First-principles data

With r²SCAN, we obtain for a random alloy of V$_{0.5}$Nb$_{0.5}$Si$_{2}$ (space group P6$_{2}$22) a mean atomic volume of 14 Å³/atom.
Calculations on a random alloy of TaRu$_{0.25}$Fe$_{0.75}$P (space group Pnma) with r²SCAN yield a mean atomic volume of 13 Å³/atom.
Calculations on Bi$_{5}$SnAu$_{4}$ (space group C2/m) with r2SCAN+rVV10 yield a mean atomic volume of 27 Å³/atom.
Calculations on a random alloy of AgInS$_{1.5}$Te$_{0.5}$ (space group I$\bar{4}$2d) with r2SCAN+rVV10 yield a mean atomic volume of 26 Å³/atom.
With r²SCAN, we obtain for a random alloy of ScLuO3 (space group Ia-3) a mean atomic volume of 13 Å³/atom.
Calculations on a random alloy of Mo$_{0.048}$Pt$_{0.952}$S$_{2}$ (space group P$\bar{3}$m1) with r2SCAN+rVV10 yield a mean atomic volume of 19 Å³/atom.
Calculations on EuO$_{4}$N (space group Aem2) with r2SCAN+rVV10 yield a mean atomic volume of 12 Å³/atom.
With r2SCAN+rVV10, we obtain for Ga$_{6}$CuSb$_{7}$Te$_{8}$Cl$_{24}$ (space group P$\bar{1}$) a mean atomic volume of 30 Å³/atom.
Calculations on C$_{18}$H$_{4}$CuF$_{10}$N$_{2}$O$_{4}$ (space group P$\bar{1}$) with r2SCAN+rVV10 yield a mean atomic volume of 11 Å³/atom.
Calculations on Mn$_{3}$N (space group Amm2) with r²SCAN yield a mean atomic volume of 12 Å³/atom.
Calculations on skutterudite Co$_{2}$Ge$_{3}$S$_{3}$ with r²SCAN yield a mean atomic volume of 16 Å³/atom.
When Ag2F (P-3m1) is measured, the volume is 14.56 Å³/atom (diffraction). With r²SCAN, we obtain for anti-CdI2-type silver subfluoride a mean atomic volume of 15 Å³/atom.
Calculations on Cd2SnBr6 (space group C2/m) with r2SCAN+rVV10 yield a mean atomic volume of 31 Å³/atom.
With r²SCAN, we obtain for Mg1 O6 Os1 Sr2 (space group #87) a mean atomic volume of 12 Å³/atom.
With r2SCAN+U, we obtain for a random alloy of LuRh$_{0.5}$Ni$_{0.5}$O$_{3}$ (space group Pnma) a mean atomic volume of 11 Å³/atom.
Calculations on Ga$_{2}$V$_{6}$C (space group I4/mmm) with r²SCAN yield a mean atomic volume of 13 Å³/atom.